DFT results

Compound, Symmetry, System, Method, Result, measured
YRu2Si2, I4/mmm, at 8 GPa, PBEsol, V/N 16 Å³ per atom, -
CaMg2PBi, P3m1, -, PBEsol, elastic constant C13 26.41 GPa; elastic constant C33 77.26 GPa; elastic constant C44 36.03 GPa, -
WS3 (tungsten(VI) sulfide), P6/mmm, -, revPBE, D(E) averaged from about 0.4 eV below to about 0.4 eV above E_F 0.521 states/eV per atom, -
Pb3SeTe2, P-3m1, -, PBEsol, V/N 32 Å³ per atom, -
cubic SrZrO3, Pm-3m, -, PBE, density ρ 5.176 g/cm3; mean distance to the closest neighbouring atom 2.260 Å; lattice constant a 4.175 Å; mean bond length between the Sr site and its 12 nearest neighbours 2.952 Å, "density = 5.48 g/cm³ (cubic perovskite, pycnometry), a = 4.154 Å (cubic perovskite)"
FePS3, C2/m, -, rVV10, lattice constant a 5.950 Å; unit-cell parameter b 10.35 Å; c-axis lattice parameter 6.689 Å; density ρ 3.094 g/cm3; mean distance to the closest neighbouring atom 2.149 Å; lattice parameter β (conventional cell) 107.5 deg, "a = 5.947, b = 10.3, c = 6.722 Å (monoclinic C2/m layered, diffraction, on the paper's own axes), density = 3.1 g/cm³ (X-ray density, X-ray diffraction)"
Na5AgF6, P2/m, -, LDA, effective mass of electrons 0.68 m_0, -
Rb2MnNiF8, P2_1/c, -, r2SCAN, highest spin moment of any atom 2.970 Bohr magnetons, -